Computed values

crystal & symmetry & case & lab value & functional & remark & result \\
\hline
(Hf, C)-codoped Al0.67Sc0.33N in the layered hexagonal structure (buckling fixed at zero, 2.08% cation and 2.08% anion substitution, respectively) & - & zero external stress, random alloy modelled by one Al31Sc16HfCN47 SQS & - & DFT-PBEsol & not checked against measurements & lattice constant a 3.446 Å; lattice constant c 4.289 Å \\
Na/Al co-doped rocksalt ZnO with 4.17% Na and 4.17% Al on the cation sites & - & zero external stress, random alloy modelled by one Zn44Na2Al2O48 SQS & - & DFT (LDA) & not checked against measurements & lattice constant a 4.212 Å \\
sphalerite-type AlN with Zn and Ge occupying 25% and 25% of the cation sublattice, respectively & - & zero external stress, random alloy modelled by one Al24Zn12Ge12N48 SQS & - & DFT-r2SCAN & not checked against measurements & lattice constant a 4.439 Å \\
perovskite SrZrO3 with 1 Mg for Zr and 1 O vacancy in 8 formula units & - & lowest arrangement found, stress-free, space group P1, pseudocubic axes a ≤ b ≤ c & - & DFT-PBEsol & not checked against measurements & a 4.078 Å; b-axis lattice constant 4.079 Å; lattice parameter c 4.083 Å; unit-cell volume per formula unit (V/Z) 67.92 Å3; mean angle subtended at a shared anion by adjacent octahedral cations 155.7 degrees; max(abs(α − 90°), abs(β − 90°), abs(γ − 90°)) 0.4 degrees \\
Si3N4 & P31c & α-Si3N4-type structure & a = 7.8 Å (α, hexagonal) & RPBE & - & a 7.845 Å; lattice parameter c 5.686 Å \\
Zr-doped layered hexagonal Al0.75Sc0.25N with charge-compensating cation vacancies (Zr on 6.25%, vacancies on 2.08% of cation sites), layers held flat & - & film constrained in plane to the (0001) net of the wurtzite phase, equibiaxial strain -1%, alloy modeled by one Al32Sc12Zr3N48 SQS & - & DFT-r2SCAN & not checked against measurements & lattice constant a 3.246 Å; lattice constant c 4.583 Å \\
Li/Ta co-doped rocksalt AlN with 16.7% Li and 16.7% Ta on the cation sites & - & zero external stress, random alloy modelled by one Al32Li8Ta8N48 SQS & - & r2SCAN+rVV10 & not checked against measurements & lattice constant a 4.137 Å \\
Ti-doped layered hexagonal Zn0.67Mg0.33O with charge-compensating cation vacancies (Ti on 4.17%, vacancies on 4.17% of cation sites), layers held flat & - & zero external stress, random alloy modelled by one Zn28Mg16Ti2O48 SQS & - & r2SCAN+rVV10 & not checked against measurements & lattice constant a 3.435 Å; lattice constant c 4.344 Å \\
NaCl-type MgO supercell (16 f.u.) with 1 B and 1 Li substituting for Mg & - & most stable configuration found, fully relaxed, monoclinic Cm, pseudocubic a ≤ b ≤ c & - & r2SCAN+rVV10 & not checked against measurements & a 4.177 Å; b-axis lattice constant 4.177 Å; lattice parameter c 4.205 Å; unit-cell volume per formula unit (V/Z) 18.34 Å3; max(abs(α − 90°), abs(β − 90°), abs(γ − 90°)) 0.7 degrees \\
perovskite SrZrO3 with 1 Sr for Zr and 1 O vacancy in 8 formula units & - & lowest arrangement found, stress-free, space group P1, pseudocubic axes a ≤ b ≤ c & - & r2SCAN+rVV10 & not checked against measurements & a 4.102 Å; b-axis lattice constant 4.135 Å; lattice parameter c 4.163 Å; unit-cell volume per formula unit (V/Z) 70.61 Å3; mean angle subtended at a shared anion by adjacent octahedral cations 153.9 degrees; max(abs(α − 90°), abs(β − 90°), abs(γ − 90°)) 0.6 degrees \\
ZrO2:Tb (Pca2₁, 12.5% cation-site substitution, 3.12% of O sites vacant for charge balance) & - & zero external stress, random alloy modelled by one Zr28Tb4O62 SQS & - & DFT (LDA) & not checked against measurements; a more distorted form of the stress-free polar phase is lower & lattice constant a 5.226 Å; b lattice parameter 5.061 Å; lattice constant c 5.109 Å \\
LuAlSi & Cmcm & - & a = 3.961, b = 10.047, c = 5.61 Å (295 K, XRD, on the paper's own axes) & DFT-r2SCAN & - & a 3.9441 Å; b lattice parameter 9.9928 Å; lattice parameter c 5.5839 Å \\
orthorhombic Pca2_1 ZrO2:Sr (3.12% of cation sites) with compensating vacancies on 1.56% and additional uncompensated vacancies on 3.12% of the O sites & - & zero external stress, random alloy modelled by one Zr31SrO61 SQS & - & DFT-r2SCAN & not checked against measurements & lattice constant a 5.293 Å; b lattice parameter 5.076 Å; lattice constant c 5.108 Å \\
CuZn & Pm-3m & - & a = 2.946 Å (CsCl type) & DFT-r2SCAN & - & a 2.919 Å \\
rutile cell of 16 TiO2 formula units in which 1 Sr and 2 Ta occupy Ti sites & - & minimum-energy configuration among those examined, no residual stress, sp. gr. P1, rutile parent-cell axes (a ≤ b) & - & DFT (LDA) & not checked against measurements; the rutile cell can't hold a distortion that may lower it & a 4.608 Å; b-axis lattice constant 4.610 Å; lattice parameter c 2.991 Å; unit-cell volume per formula unit (V/Z) 31.76 Å3; max(abs(α − 90°), abs(β − 90°), abs(γ − 90°)) 0.4 degrees \\
magnesium and titanium co-doped GaN, hexagonal BN-like polymorph with planarity enforced, 16.7% and 16.7% of cation sites respectively & - & film constrained in plane to the (0001) net of the wurtzite phase, equibiaxial strain +2%, alloy modeled by one Ga32Mg8Ti8N48 SQS & - & DFT (LDA) & not checked against measurements & lattice constant a 3.267 Å; lattice constant c 4.616 Å \\